DFT results

Task: estimate the hybrid DFT (HSE06) result for a free-standing 2D crystal of monoclinic AgCrP2S6 (P2/c) (2-layer stack) (remark: not the ground state).
Answer: calculated bandgap 2.18 eV
In experiments on bulk AgCrP2S6 (P2/c), the optical gap is 1.32 eV (300 K, absorption onset from transmission and reflection).

Q: What does HISS give for rhombohedral Ta6Mo (R-3)?
A: The calculated bandgap is 0.00 eV.

Q: What does HISS give for the (110) tetragonal NiBiO4 surface (I41md) (thickness t = 9.5 Å)?
A: The calculated bandgap is 1.95 eV.

Task: estimate the hybrid DFT (HSE06) result for the (010) orthorhombic NiCuAl surface (Cmcm) (thickness t = 17.6 Å).
Answer: calculated bandgap 0.00 eV

Q: What does hybrid DFT (HSE06) give for trigonal Li3PrSb2 (P-3m1)?
A: The calculated bandgap is 0.00 eV.

Q: What does DFT (r2SCAN) give for monoclinic ZrTi3Pd4In2Sb2 (C2)?
A: The calculated bandgap is 0.52 eV.

Task: estimate the DFT (r2SCAN) result for tetragonal V2Pt3Zn (P4/mmm).
Answer: calculated bandgap 0.00 eV

Q: What does HISS+SOC give for the (010) orthorhombic PbSn2Te3 surface (Immm) (thickness t = 6.3 Å)?
A: The calculated bandgap is 0.81 eV.

Q: What does hybrid DFT (HSE06) give for the (010) monoclinic Ba2AgCu surface (P21/m) (thickness t = 4.6 Å) (remark: doubtful)?
A: The calculated bandgap is 0.28 eV.

Q: What does DFT (r2SCAN) give for the (11-20) trigonal Ni2AuInSb surface (P3m1) (thickness t = 4.2 Å)?
A: The calculated bandgap is 0.00 eV.

Task: estimate the hybrid DFT (HSE06) result for the (100) surface of Ni6SnSe2 (I4mm) (3.6 Å film).
Answer: calculated bandgap 0.00 eV

Task: estimate the hybrid DFT (HSE06) result for the (11-20) hexagonal Sc2PAs surface (P63/mmc) (thickness t = 3.8 Å).
Answer: calculated bandgap 1.77 eV

Task: estimate the HSE03 result for the (10-10) hcp Ba surface (thickness t = 7.5 Å).
Answer: calculated bandgap 0.00 eV
As measured, bulk Ba (Im-3m) has a band gap of 0 eV (a metal, no gap).

Task: estimate the optB88-vdW result for the (001) surface of CaNi4Sn6 (I-42m) (9.4 Å film).
Answer: calculated bandgap 0.00 eV

Q: What does HSEsol give for the (010) monoclinic Ga2AlP3 surface (Cc) (thickness t = 17.3 Å)?
A: The calculated bandgap is 1.74 eV.

Task: estimate the hybrid DFT (HSE06) result for the (0001) rhombohedral ScIr2Ga4 surface (R-3m) (thickness t = 6.9 Å).
Answer: calculated bandgap 0.00 eV